When TaHfO4 (#166) is calculated with MACE-MPA-0 (machine-learned potential), the V/N is 10.6 Å^3/atom.
When TaSn4S10 (P-3m1) (+0.8% uniaxial strain along [1-100]) is calculated with rVV10, the avg. transverse strain ε_T is -0.208 %.
When rutile iridium oxide ((001) in-plane biaxial strain of -1.5%) is calculated with PET-OMAD-S (machine-learned potential), the energy difference ΔE with respect to the unstrained lattice is 7.274 meV per atom and the average in-plane stress (tensile positive) is -7.602 GPa.
We ran GGA-PBEsol on NiSiAs (#216) and found that its V/N is 14.9 Å^3/atom.
When ordered Si0.5Ge0.5 (#194) is calculated with GGA-PBE, the B_0 is 73 GPa.
When In2O3 (Pbca) is calculated with optB88-vdW, the calculated minimum direct energy gap is 0.900 eV. In experiments on In2O3 (cubic bixbyite, Ia-3), the band gap is 2.7 eV (single crystal, photoemission).
When Fe2CeDySi2 (#99) ((001) in-plane biaxial strain of +0.5%) is calculated with GGA-PBEsol, the strain component in the direction normal to (001) is -0.351 %.
When ordered Ta0.5Nb0.5N (#51) (uniaxial strain ε = +1% along [010]) is calculated with LAK, the D(E) averaged from about 0.2 eV below to about 0.2 eV above E_F is 0.145 states/eV per atom.
We ran PBE+D3(BJ) on VReS3Te (P3m1) and found that its V/N is 18.8 Å^3/atom.
We ran WC on Zr2Hf2CN3 (#160) (uniaxial strain ε = +3% along [0001]) and found that its D(E) averaged from about 0.2 eV below to about 0.2 eV above E_F is 0.275 states/eV per atom.
When AuCuClI (#25) is calculated with GGA-PBEsol, the V/N is 25.4 Å^3/atom.
When Ruddlesden-Popper strontium orthotitanate (#139) ((110) in-plane biaxial strain of +2%) is calculated with GGA-PBE, the strain component in the direction normal to (110) is -1.232 %.
When BN (Fmm2) is calculated with rVV10, the V/N is 9.1 Å^3/atom. As measured, BN (F-43m) has a volume of 5.91 Å³/atom (diffraction).
We ran GGA-PBE on AgTi (#221) (with the lattice vectors of MgAg) and found that its D(E) averaged from about 0.2 eV below to about 0.2 eV above E_F is 0.928 states/eV per atom, its ⟨v_F⟩ is 2.837 10⁵ m/s, its DOS spin polarization near E_F is 11.15 % and its maximum atom-resolved spin moment is 0.673 μ_B.
We ran PET-OMat-S+D3(BJ) (machine-learned potential) on ordered GaTe0.125Se0.875 (#156) ((0001) biaxial strain, ε_∥ = -2.4%, ε_⊥ = 0) and found that its energy difference ΔE with respect to the unstrained lattice is 10.57 meV per atom and its average in-plane stress (tensile positive) is -2.957 GPa.
When rhombohedral barium titanate (uniaxially strained by -3.6% along [1-100], zero transverse strain) is calculated with SevenNet-l3i5 (machine-learned potential), the energy difference ΔE with respect to the unstrained lattice is 13.04 meV per atom and the stress along the uniaxial loading direction (positive for tension) is -9.022 GPa.
When β-silicon nitride ((0001) in-plane biaxial strain of +0.75%) is calculated with PET-OMat-S (machine-learned potential), the V/N is 10.7 Å^3/atom. In the lab, unstrained Si3N4 (P63/m) shows a volume of 10.40 Å³/atom (295 K, diffraction).
When tungsten dioxide (#225) (pressure: 6 GPa) is calculated with GGA-PBEsol, the lowest Γ-point phonon frequency excluding acoustic modes (imaginary reported as negative) is -141.6 cm-1.
When Nb2TiMoO8 (Cm) is calculated with DFT-LDA (remark: not the ground state), the net magnetization is 0.00 μB per atom.
We ran GGA-PBE on TiSi3O8 (#42) (with the lattice vectors of GeSi3O8) (remark: doubtful) and found that its electron effective mass is 3.95 m₀.
When ordered W0.5Mo0.5N (#12) is calculated with MACE-MPA-0 (machine-learned potential), the E_form is -0.30 eV/atom.
We ran PBE+D3(BJ) on PbSiN2 (P3m1) (+1% biaxial strain in the (0001) plane, other dimensions held) (remark: doubtful) and found that its electron effective mass is 0.60 m₀.
When TlAlF4 (P4/mmm) (-1.5% uniaxial strain along [001]) is calculated with GGA-PBEsol, the energy difference ΔE with respect to the unstrained lattice is 1.107 meV per atom and the stress along the uniaxial loading direction (positive for tension) is -1.230 GPa.
When cubic VCaO3 (pressure: 9 GPa) is calculated with PBE+U (remark: doubtful), the net magnetization is 0.20 μB per atom.